Simulation summary

PBEsol predicts that LuMgRhPt (space group F-43m, cubic) has a formation enthalpy of -0.9 eV atom⁻¹.

r2SCAN+rVV10 predicts that K<sub>2</sub>Au<sub>2</sub>SbTe (space group P-6m2, hexagonal) has a net magnetic moment μ of 0.0 Bohr magnetons per atom.

r2SCAN predicts that BiHfOF<sub>5</sub> (space group P2<sub>1</sub>/m, monoclinic) has a volume of 14 Å3/atom.

PBEsol predicts that BaAu<sub>2</sub>H<sub>2</sub> (space group P-6m2, hexagonal) has an electron-phonon resistivity at 300 K of 34 micro-ohm cm.

r2SCAN+rVV10 predicts that ErNiSi<sub>2</sub> (space group Cmcm, orthorhombic) has a ρ of 7.50 g/cm³, a signed distance to the hull of all other phases (positive above) of -28 meV atom⁻¹ and a density of states at the Fermi level of 0.33 per eV per atom.

r2SCAN gives AuTl<sub>2</sub> (space group I4/mcm, tetragonal) a volume of 26 Å3/atom. As measured, AuTl2 (I4/mcm) has a volume of 24.60 Å³/atom (diffraction).

PBEsol with the coupling to phonons gives tantalum dihydride (space group Fm-3m, cubic) an electronic heat capacity coefficient γ<sub>el</sub> of 4.11 mJ/(mol K²).

PBE predicts that BaPtGa (space group Pnma, orthorhombic) has a formation enthalpy of -0.7 eV atom⁻¹.

r2SCAN gives Lu(H2PO2)3 (space group R-3) a ρ of 3.16 g/cm³, a signed distance to the hull of all other phases (positive above) of 52 meV atom⁻¹ and a cohesive energy (E<sub>coh</sub>) of 4.43 eV atom⁻¹.

r2SCAN, from the optical spectrum predicts that Ti<sub>3</sub>N<sub>3</sub>IF<sub>2</sub> (space group Pmmm, orthorhombic) has a Drude plasma energy ħω_p of 4.35 eV.

r2SCAN+rVV10 predicts that K<sub>3</sub>Sb<sub>7</sub> (space group R3m, rhombohedral) has a ρ of 4.28 g/cm³, a signed distance to the hull of all other phases (positive above) of 53 meV atom⁻¹ and a cohesive energy (E<sub>coh</sub>) of 2.53 eV atom⁻¹.

r2SCAN+rVV10 predicts that AuGaO<sub>3</sub> (space group Pmma, orthorhombic) has a ρ of 8.05 g/cm³, a signed distance to the hull of all other phases (positive above) of 124 meV atom⁻¹ and a cohesive energy (E<sub>coh</sub>) of 4.11 eV atom⁻¹.

r2SCAN+rVV10 predicts that TlSe-type In<sub>0.5</sub>Ga<sub>0.5</sub>Se has a ρ of 5.62 g/cm³, a signed distance to the hull of all other phases (positive above) of 86 meV atom⁻¹ and a cohesive energy (E<sub>coh</sub>) of 3.35 eV atom⁻¹.

r2SCAN+D4 predicts that H<sub>3</sub>IO<sub>3</sub>·H<sub>2</sub>O (space group P2<sub>1</sub>, monoclinic) has a net magnetic moment μ of 0.0 Bohr magnetons per atom.

r2SCAN gives CeThN<sub>2</sub>Te (space group I4mm, tetragonal) (temperature: 300) a largest principal value of the r2SCAN BTE lattice thermal conductivity tensor at 300 K of 11.57 W/mK, a κ<sub>lat</sub> along the lowest-conductivity axis (T = 300 K, r²SCAN) of 2.81 W/mK, a κ<sub>ph</sub> anisotropy (most conductive over least conductive direction) at T = 300 K in r2SCAN of 4.1, a mean κ<sub>lat</sub> at 300 K with no phonon–isotope scattering (r2SCAN phonon BTE) of 8.79 W/mK, a mean phonon Γ/ω (r2SCAN, 300 K) of 1.2 % and an off-diagonal share of the lattice thermal conductivity at 300 K from r2SCAN Boltzmann transport of 1 %.

HSE06 predicts that LiTlTe2 (space group I-42d) has a calculated energy gap of 1.4 eV.

r2SCAN predicts that NiZrSe<sub>2</sub> (space group P2<sub>1</sub>/m, monoclinic) has a formation enthalpy of -1.1 eV atom⁻¹.

PBEsol predicts that SrYS<sub>2</sub> (space group P4/nmm, tetragonal) has a phonon contribution to the resistivity at T = 300 K along the best-conducting axis of 43.69 micro-ohm cm, a resistivity anisotropy ρ<sub>max</sub>/ρ<sub>min</sub> of 7.29 and an electrical resistivity of a square nanowire 8 nm wide at 300 K of 61.4 micro-ohm cm.

PET-OMat, anharmonic (SCPH), on a structure that the potential relaxed and DFT didn't predicts that AgBiGe3Te5 (space group R3m) (temperature: 600) has a static ω<sub>min</sub> in the supercell (SCPH, ML potential, T = 600 K) of -7 cm^-1, a static frequency of the softest cell-doubling mode at 600 K (SCPH, machine-learned potential) of -7 cm^-1, a static SCPH frequency of the lowest zone-center optical mode at 600 K using an MLIP of 23 cm^-1, a static frequency of the lowest Γ-point optical phonon, if polar, at 600 K from SCPH with a machine-learned potential of 23 cm^-1, a degree of anharmonicity σ at 600 K from SCPH with a machine-learning potential of 0.55 and a volume at 600 K from SCPH with a machine-learned potential of 29.80 Å3/atom.

r2SCAN predicts that ZrNb<sub>6</sub> (space group R-3m, rhombohedral) has a volume of 19 Å3/atom.

r2SCAN+rVV10 gives Cd2ZnTeO6 (space group P21/c) an effective mass of electrons of 0.23 m_0.

r2SCAN predicts that Rb<sub>2</sub>CdTiSe<sub>4</sub> (space group Fddd, orthorhombic) has a volume of 34 Å3/atom.

r2SCAN predicts that TaIr (space group Pmma, orthorhombic) has a ρ of 19.43 g/cm³, a cohesive energy (E<sub>coh</sub>) of 8.15 eV atom⁻¹ and a density of states at the Fermi level of 0.80 per eV per atom.

r2SCAN predicts that Cs<sub>3</sub>BeI<sub>5</sub> (space group I4/mcm, tetragonal) has a formation enthalpy of -1.5 eV atom⁻¹.